Calculated properties

When Ni2PtIn (No. 119) is calculated with r2SCAN, the mean Bader charge on nickel atoms is 0.07 e, the mean Bader charge on platinum atoms is -0.91 e and the mean Bader charge on indium atoms is 0.77 e.
When KNaTeBr6 (No. 149) is calculated with r2SCAN+rVV10 shifted to the HSE06 gap, the refractive index extrapolated to infinite wavelength is 2.09, the electronic part of the relative permittivity (εel) is 4.37, the real refractive index (589 nm) is 2.27, the long-wavelength birefringence is 0.004, the optical birefringence at 589 nm is 0.013 and the Abbe number (νd) is 7.1.
When GdY2Mg3Ru2Pt (Amm2) is calculated with r2SCAN, the Fermi-level DOS including spin-orbit effects is 0.30 per eV per atom.
When MnCr2O4 (Fd-3m) is measured, the band gap is 2.5 eV (single crystal, 10 K, optical conductivity onset from reflectivity). We ran GW (G0W0 from r2SCAN) on spinel MnCr2O4 and found that its computed energy band gap is 3.62 eV.
We ran r2SCAN on TaFe4Sn (No. 216) and found that its perceptual lightness L* is 80, its CIELAB a* is -2, its colour coordinate b* is 5 and its C*ab is 5.
When La3Ni3Ga (No. 63) is calculated with r2SCAN, the bandwidth of hyperbolic dispersion is 0.00 eV and the average imaginary part of the interband relative permittivity (800–2500 nm) is 49.
When HgGaCl3 (P21) is calculated with r2SCAN+rVV10, the Hg 5d electron count per atom (filled states) is 9.9, the centre of gravity of the occupied Hg 5d states with respect to the top of the valence band is -5.13 eV, the Ga 4s electron count per atom (filled states) is 1.1, the centre of gravity of the occupied Ga 4s states with respect to the top of the valence band is -6.52 eV, the Ga 4p electron count per atom (filled states) is 1.7 and the Cl 3p electron count per atom (filled states) is 5.4.
We ran r2SCAN on Ba3Rh2In4 (No. 12) and found that its plasma energy ħω_p is 2.51 eV, its RMS Fermi velocity is 3.25 ×10⁵ m/s, its ρλ is 28.8 ×10⁻¹⁶ Ω m², its minimum plasma frequency is 1.88 eV, its largest intraband plasma frequency is 2.99 eV and its best-axis ρλ is 21.6 ×10⁻¹⁶ Ω m².
When HfNi9Al2 (P4/mmm) is calculated with r2SCAN, the plasma energy ħω_p is 2.82 eV, the RMS Fermi velocity is 2.37 ×10⁵ m/s, the ρλ is 19.0 ×10⁻¹⁶ Ω m², the minimum plasma frequency is 2.49 eV, the largest intraband plasma frequency is 2.97 eV and the best-axis ρλ is 16.5 ×10⁻¹⁶ Ω m².
We ran r2SCAN+rVV10 on FrPd2Cl8 (No. 10) and found that its plasma energy ħω_p is 2.57 eV, its RMS Fermi velocity is 8.49 ×10⁵ m/s, its ρλ is 62.9 ×10⁻¹⁶ Ω m², its minimum plasma frequency is 0.10 eV, its largest intraband plasma frequency is 4.45 eV and its best-axis ρλ is 21.0 ×10⁻¹⁶ Ω m².
We ran r2SCAN on Mg2PtSi (P63/mmc) and found that its E_form is -0.66 eV/atom.
We ran r2SCAN on BaZrGe2O7 (No. 5) and found that its Vzz(Ba) is -18.0 ×10²¹ V/m², its (Vxx − Vyy)/Vzz at the Ba site is 0.94, its Ba quadrupolar coupling magnitude is 103 MHz, its highest ν_NQR(Ba) is 58.4 MHz, its Vzz(Zr) is -7.38 ×10²¹ V/m² and its (Vxx − Vyy)/Vzz at the Zr site is 0.12.
When Ca2Ir2InGe3 (Cm) is calculated with r2SCAN, the Fermi-level DOS including spin-orbit effects is 0.38 per eV per atom.
When MgMoF6 (No. 163) is calculated with r2SCAN+U, the hull distance is 10 meV per atom and the density ρ is 3.83 g cm⁻³.
We ran r2SCAN+rVV10 on YbCd2Sb2 (No. 164) and found that its Vzz(Cd) is 0.24 ×10²¹ V/m², its (Vxx − Vyy)/Vzz at the Cd site is 0.00, its Vzz(Sb) is 1.48 ×10²¹ V/m², its (Vxx − Vyy)/Vzz at the Sb site is 0.00, its Sb quadrupolar coupling magnitude is 19.5 MHz and its highest ν_NQR(Sb) is 5.84 MHz.
We ran r2SCAN shifted to the HSE06 gap on Ag2BiO3 (Pnn2) and found that its computed onset energy in excess of the band gap Eg is 0.06 eV, its direct-transition absorption onset at α = 10 × 10⁴ cm⁻¹ is 1.88 eV, its linear absorption coefficient (direct transitions, 589 nm) is 30 per μm and its ideal PCE at 0.5 μm absorber thickness (direct transitions only) is 28.5 %.
We ran GW (G0W0 from HSE06) on ordered GeTe0.5Se0.5 (No. 166) and found that its computed smallest direct gap is 0.58 eV, its quasi-particle pole strength at the valence band top is 0.78, its spectral weight of the quasiparticle peak at the CBM is 0.78, its computed Eg (with SOC) is 0.44 eV and its computed smallest direct gap including spin–orbit coupling (SOC) is 0.46 eV.
We ran r2SCAN on SnSb3(PO4)4 (No. 6) and found that its first-order pressure coefficient of the electronic gap is -42.8 meV/GPa, its computed volume deformation potential of the band gap aV is 1.10 eV, its computed dE_g^dir/d ln V is 0.59 eV and its inverse volume compressibility is 25.6 GPa.
We ran r2SCAN on V2Re (No. 139) and found that its perceptual lightness L* is 79, its CIELAB a* is 0.00, its colour coordinate b* is 0.00 and its C*ab is 0.00.
We ran HSE06 on C4H6O7Sr (No. 4) and found that its computed energy band gap is 6.52 eV.
We ran r2SCAN on La12ZrIn3 (No. 123) and found that its partial DOS of La 5d states at EF per eV and La atom is 1.10, its partial DOS of La 4f states at EF per eV and La atom is 0.12, its partial DOS of Zr 4d states at EF per eV and Zr atom is 1.57, its partial DOS of In 5s states at EF per eV and In atom is 0.016 and its partial DOS of In 5p states at EF per eV and In atom is 0.52.
When Sc9ZrAl2 (No. 123) is calculated with r2SCAN, the mean Bader charge on scandium atoms is 0.81 e, the mean Bader charge on zirconium atoms is -2.39 e and the mean Bader charge on aluminum atoms is -2.32 e.
We ran r2SCAN+rVV10 on K2Cr2TiTe6 (C2/m) and found that its magnitude of ms(Cr) with SOC is 3.15 Bohr magnetons, its magnitude of ms(Ti) with SOC is 0.27 Bohr magnetons and its net spin magnetisation including spin-orbit coupling is 6.12 μB per formula unit.
We ran r2SCAN on Li2Nb2OsIrGa2 (P-4m2) and found that its perceptual lightness L* is 76, its CIELAB a* is 0.00, its colour coordinate b* is -1 and its C*ab is 1.